{"formula": "CaCuGe", "sg": "P-6m2", "xc": "PET-OMat-S (machine-learned potential)", "average volume per atom [Å³ per atom]": 20.1, "experiment": "CaCuGe (Pna21): volume 19.46 Å³/atom (diffraction)"}
{"formula": "rhombohedral PtY2Te", "sg": "R3m", "xc": "DFT-PBEsol", "average volume per atom [Å³ per atom]": 26.4}
{"formula": "monoclinic Pt2Na4S2TeSe", "sg": "Cm", "xc": "hybrid DFT (HSE06)", "average volume per atom [Å³ per atom]": 23.6}
{"formula": "tetragonal RhWZr2", "sg": "P4/mmm", "xc": "OFR2", "N(E) within ~0.2 eV of EF [states/eV per atom]": 0.675, "⟨vF⟩ [10⁵ m/s]": 3.761}
{"formula": "cubic HgTe (mercury telluride)", "sg": "F-43m", "xc": "DFT (r2SCAN)", "density [g/cm3]": 7.676, "average distance from each atom to its closest neighbor [Å]": 2.846, "unit-cell edge length a [Å]": 6.573, "mean Hg-site bond distance (CN = 4) [Å]": 2.846, "experiment": "density 8.081 g/cm³ (single crystal, 290 K), a = 6.46 Å (coloradoite, cubic)"}
{"formula": "trigonal Sn2TaTi3", "sg": "P-3m1", "xc": "PET-MAD-S 1.6 (machine-learned potential)", "elastic stiffness c44 [GPa]": 48.39, "VRH Poisson's ratio": 0.295, "speed of sound (longitudinal, polycrystalline) [km s⁻¹]": 4.994, "isotropic aggregate VS [km s⁻¹]": 2.691, "ΘD (elastic) [K]": 340.8}
{"formula": "RbK4CuO2Se", "sg": "P4/mmm", "xc": "DFT-PBEsol", "remark": "doubtful", "static dielectric constant ε0": 8.3}
{"formula": "LuGaF6", "sg": "R-3", "xc": "hybrid DFT (HSE06)", "remark": "without LO-TO splitting", "highest optical phonon frequency at Γ [cm^-1]": 650}
{"formula": "Rh2PtCuAl4", "sg": "C222", "xc": "DFT (r2SCAN)", "average volume per atom [Å³ per atom]": 13.6}
{"formula": "trigonal ZnSrLiF6", "sg": "P312", "case": "+1.5% biaxial strain in the (0001) plane", "xc": "hybrid DFT (HSE06)", "calculated VBM–CBM gap [eV]": 0.00}
{"formula": "monoclinic AlInBP3", "sg": "Cm", "case": "+2.4% uniaxial strain along [010], other dimensions held", "xc": "DFT-PBEsol", "calculated VBM–CBM gap [eV]": 0.49}
{"formula": "tetragonal CdPb6Te7", "sg": "I4/mmm", "xc": "hybrid DFT (HSE06)", "formation energy from the elements [eV per atom]": -0.45}
{"formula": "rhombohedral AlGaP2", "sg": "R3m", "case": "+1.5% biaxial strain in the (0001) plane", "xc": "N12", "softest optical mode frequency at q = 0 (negative if unstable) [cm^-1]": 103.4}
{"formula": "cubic Cu3Ir", "sg": "Pm-3m", "xc": "DFT (r2SCAN)", "average volume per atom [Å³ per atom]": 12.2}
{"formula": "monoclinic SiC3O8", "sg": "C2", "xc": "DFT-PBEsol", "average distance between Si and its 4 nearest neighbours [Å]": 1.633, "average distance between C and its 4 nearest neighbours [Å]": 1.400}
{"formula": "orthorhombic AgC2N3 (silver dicyanamide)", "sg": "Pnma", "case": "-1% biaxial strain in the (001) plane", "xc": "PET-OMat-S+D3(BJ) (machine-learned potential)", "average volume per atom [Å³ per atom]": 14.5, "experiment": "unstrained AgC2N3 (Pnma): volume 14.53 Å³/atom (diffraction)"}
{"formula": "cubic Sn2Rh", "sg": "Fm-3m", "xc": "M06-SX", "calculated VBM–CBM gap [eV]": 0.00, "experiment": "Sn2Rh (C16, I4/mcm): band gap 0 eV (a metal, no gap)"}
{"formula": "cubic YLa3O", "sg": "Pm-3m", "xc": "DFT (r2SCAN)", "average volume per atom [Å³ per atom]": 28.0}
{"formula": "2H-tin disulfide", "case": "-4.5% biaxial strain in the (0001) plane", "xc": "DD-r2SCANH", "calculated VBM–CBM gap [eV]": 2.43, "experiment": "unstrained SnS2 (CdI2 type, P-3m1): band gap 2.21 eV (indirect, optical absorption)"}
{"formula": "AgTlTe2", "sg": "C2/m", "xc": "DFT-PBEsol", "N(E) within ~0.4 eV of EF [states/eV per atom]": 0.616, "maximum zone-centre vibrational frequency of the computational cell [cm^-1]": 129.4}
{"formula": "Na2Mg2SbAs", "sg": "P4/nmm", "case": "2 + 2 superlattice", "xc": "BEEF-vdW", "directionally averaged hole effective mass (harmonic mean) [m_0]": 0.467}
{"formula": "orthorhombic Sr2BaSiO5", "sg": "Fmmm", "xc": "DFT (r2SCAN)", "maximum zone-centre vibrational frequency of the computational cell [cm^-1]": 925.0}
{"formula": "MnCo2Sn", "sg": "Fm-3m", "case": "+3% biaxial strain in the (001) plane", "xc": "MN15-L", "total magnetic moment per atom [μ_B/atom]": 1.51, "experiment": "unstrained MnCo2Sn (Fm-3m): saturation moment per atom 1.27 μB"}
{"formula": "orthorhombic MoTa3C4", "sg": "Pmmm", "xc": "SOGGA", "N(E) within ~0.2 eV of EF [states/eV per atom]": 0.384}
{"formula": "rhombohedral In6CdSr3O12Te", "sg": "R3m", "xc": "DFT (r2SCAN)", "remark": "doubtful", "directionally averaged hole effective mass (harmonic mean) [m_0]": 8.143}
{"formula": "LuInSe2", "sg": "R3m", "xc": "PET-OMat-S (machine-learned potential)", "average volume per atom [Å³ per atom]": 28.0}
{"formula": "cubic AlVO4 (aluminum vanadate)", "sg": "F-43m", "xc": "hybrid DFT (HSE06)", "CBM effective mass [m_0]": 3.00}
{"formula": "Pb3HgSe3Te", "sg": "R3m", "xc": "r2SCAN+rVV10", "average volume per atom [Å³ per atom]": 28.5}
{"formula": "monoclinic Sn4S2SeTe", "sg": "C2/m", "xc": "PET-OMat-S (machine-learned potential)", "average volume per atom [Å³ per atom]": 27.5}
{"formula": "smithsonite (ZnCO3)", "sg": "R-3c", "xc": "DFT-PBEsol", "remark": "without LO-TO splitting", "highest optical phonon frequency at Γ [cm^-1]": 1404, "experiment": "highest zone-centre phonon 1408 cm⁻¹ (powder, Raman)"}
{"formula": "rhombohedral Ni4CaS6O2", "sg": "R-3m", "xc": "HSE03", "calculated VBM–CBM gap [eV]": 0.00}
{"formula": "orthorhombic Ga3In3Ba4Si2", "sg": "Imm2", "xc": "r2SCAN+SOC", "formation energy from the elements [eV per atom]": -0.53}